Calculated properties

L12 Mn3Ir (Pm-3m)
functional: HSEsol
total magnetic moment per atom: 1.0 μB per atom

BaCuB2O5 (C2)
functional: DFT (PBE)
remark: in its own antiferromagnetic order
total magnetic moment per atom: 0.0 μB per atom

kagome Fe3Sn2
functional: vdW-DF-cx
total magnetic moment per atom: 1.2 μB per atom
observed: net moment 1.26 μB/atom (roughly, at 5 K, by magnetometry, on a single crystal)

GaMo4S8 (F-43m)
functional: MS2
total magnetic moment per atom: 0.1 μB per atom

Ni3(BO3)2 (Pnnm)
functional: B3LYP
remark: in its own antiferromagnetic order
total magnetic moment per atom: 0.0 μB per atom

mullite-type BiMn2O5
functional: optB86b-vdW
remark: in its own antiferromagnetic order
total magnetic moment per atom: 0.0 μB per atom

pyrite-type NiS2 (Pa-3, #205)
functional: optB88-vdW
remark: in its own antiferromagnetic order
total magnetic moment per atom: 0.0 μB per atom

Cu3Au-type HfRh3
functional: rVV10
total magnetic moment per atom: 0.0 μB per atom

UAs2 (P4/nmm, #129)
functional: DFT (PBEsol)
remark: in its own antiferromagnetic order
total magnetic moment per atom: 0.0 μB per atom

C14 YOs2 (P63/mmc)
functional: revPBE
total magnetic moment per atom: 0.0 μB per atom

alpha-Cr
functional: RPBE
remark: in its own antiferromagnetic order
total magnetic moment per atom: 0.0 μB per atom

NiCr2O4 (Fd-3m, #227)
functional: r²SCAN+D3
remark: D3 may have made this false; in its own antiferromagnetic order
total magnetic moment per atom: 0.0 μB per atom
observed: saturation moment per atom 0.043 μB (spinel)

kieserite-type FeSO4·H2O
functional: hybrid DFT (HSE06)
remark: in its own antiferromagnetic order
total magnetic moment per atom: 0.0 μB per atom

C14 Laves phase NbFe2 (P6_3/mmc, #194)
functional: rVV10
total magnetic moment per atom: 0.1 μB per atom

L12 YPd3
functional: DFT (r2SCAN)
total magnetic moment per atom: 0.0 μB per atom

CuAl2O4 spinel
functional: DFT (PBE)
total magnetic moment per atom: 0.1 μB per atom

Ni (Fm-3m)
functional: DFT (PBE)
total magnetic moment per atom: 0.6 μB per atom
observed: saturation moment per atom 0.6 μB (fcc)

CrF2 (P2_1/c, #14)
functional: vdW-DF3-opt2
remark: in its own antiferromagnetic order
total magnetic moment per atom: 0.0 μB per atom

Eu3S4 (I-43d, #220)
functional: r²SCAN0
remark: in its own antiferromagnetic order
total magnetic moment per atom: 0.0 μB per atom

YbB6 (Pm-3m, #221)
functional: optB88-vdW
total magnetic moment per atom: 0.0 μB per atom

MAX-phase V2GeC
functional: optB88-vdW
total magnetic moment per atom: 0.0 μB per atom

A15 V3Ga
functional: rVV10
total magnetic moment per atom: 0.0 μB per atom

orthorhombic LuFeO3 (Pnma)
functional: RPBE
remark: in its own antiferromagnetic order
total magnetic moment per atom: 0.0 μB per atom
observed: saturation moment per atom 0.0108 μB (orthoferrite, in a saturating field, weak ferromagnetic moment of canted antiferromagnet)

Ni2TiAl (Fm-3m)
functional: r²SCAN0
total magnetic moment per atom: 0.4 μB per atom